Computed values

Al3As2Sb (P3m1) was studied in GGA-PBEsol, where its elastic stiffness coefficient c13 equals 33.97 GPa, its elastic stiffness coefficient c33 equals 127.8 GPa, its elastic stiffness coefficient c44 equals 30.81 GPa, its isotropic Poisson ratio (VRH) equals 0.268, its estimated Vickers hardness (empirical correlation) equals 5.321 GPa and its aggregate compressional wave velocity VP equals 5.321 km/s.

Cs4TlBr5 (I4) was studied in GGA-PBEsol, where its calculated direct band gap equals 3.847 eV.

BaMgTl3 (I-4m2) was studied in MACE-MPA-0 (machine-learned potential), where its cell volume per atom equals 33.0 Å3/atom.

Ca3CoC4 (C2/m) was studied in r²SCAN, where its E_form equals -0.20 eV/atom.

brownmillerite Ba2In2O5 (uniaxial [100] strain of +2.4%, laterally clamped) was studied in B3LYP, where its calculated band gap equals 2.43 eV. Experimentally, Ba2In2O5 (Ima2) has an optical gap of 2.94 eV (at an unstated temperature, by diffuse reflectance spectroscopy, on a polycrystal).

Na2RbPS4 (I-42m) was studied in DFT-LDA, where its calculated band gap equals 2.51 eV.

Nb2Ru2CN (Pm) (using the Mo2Ru2CN cell parameters) was studied in HSE, where its D(E) averaged from about 0.2 eV below to about 0.2 eV above EF equals 0.454 states/eV per atom.

Within GGA-PBEsol, Al2SnGeSe3S (Cm) is found to have a calculated band gap of 0.00 eV.

Within HSE06+D3(BJ), ScIn3Se4Te2 (Cm) is found to have a calculated band gap of 0.49 eV.

Within r2SCAN+D3(BJ)-ATM, YNbO4 (C2/m) is found to have an effective mass of electrons of 1.25 m_0.

ZnHfN2 (I41/amd) was studied in MS0, where its cell volume per atom equals 11.3 Å3/atom.

zincblende CdS was studied in PET-OMat-S (machine-learned potential), where its mean κ_lat (T = 300 K) equals 17.87 W m-1 K-1 and its mean κ_lat of the monoisotopic crystal at room temperature equals 18.79 W m-1 K-1. When CdS (wurtzite, P63mc) is measured, the thermal conductivity is 0.16 W/(cm K) (298 K).

Within GGA-PBEsol, IrRuO4 (Cmmm) (1/1 superlattice) is found to have a D(E) averaged from about 0.4 eV below to about 0.4 eV above EF of 0.493 states/eV per atom, a Hill shear modulus of 104.1 GPa, an E_Hill of 279.1 GPa, a maximum zone-centre phonon frequency ω_max of the modelled cell of 716.8 cm⁻¹, a free-carrier plasma energy averaged over all directions of 3.480 eV and a directionally averaged resistivity–mean free path product of 13.74 10⁻¹⁶ Ω m².

ZrIrSb (F-43m) was studied in r2SCAN+D3(BJ)+SOC, where its directionally averaged hole effective mass (harmonic mean) equals 0.319 m_0.

YZrFeAl3 (R3m) was studied in GGA-PBEsol, where its net spin moment equals 0.25 μ_B/atom.

TiOsCoGa (F-43m) was studied in HSE, where its wavenumber of the lowest-lying optical phonon at the Brillouin zone centre (negative if imaginary) equals 217.4 cm⁻¹.

Within PBEsol+D3(BJ)+SOC, Rb2SrIn (P4/mmm) (remark: doubtful) is found to have a D(E) averaged from about 0.2 eV below to about 0.2 eV above EF of 1.250 states/eV per atom and a mean magnitude of the group velocity on the Fermi surface of 2.386 10⁵ m/s.

Within r2SCAN+D3(BJ), Ti2SnAsTe2 (P-4m2) is found to have an E_form of -0.58 eV/atom.

Within N12, PbSnSSe (R3m) (at 2 GPa) (remark: without LO-TO splitting) is found to have an ω_max(Γ) of 231 cm⁻¹.

AgSn (Amm2) was studied in MS-PBEl, where its D(E) averaged from about 0.2 eV below to about 0.2 eV above EF equals 0.324 states/eV per atom.

TiSSe (Pmn21) was studied in optB86b-vdW, where its D(E) averaged from about 0.4 eV below to about 0.4 eV above EF equals 0.312 states/eV per atom.

V3Te (Pm-3m) was studied in DFT-LDA, where its E_form equals 0.04 eV/atom.

Within GGA-PBEsol, MnFe2Si (Fm-3m) (-0.8% biaxial strain in the (110) plane) is found to have a calculated density of 7.769 g/cc, an average nearest-neighbor distance of 2.370 Å, a shortest bond length from Mn to its first coordination sphere of 2.373 Å, a largest Mn–ligand distance in the first coordination shell of 2.391 Å and an ε⊥ (normal to the (110) plane) of 0.601 %.

Within GAM, MoIr5 (Cmmm) is found to have a compression modulus of 312 GPa.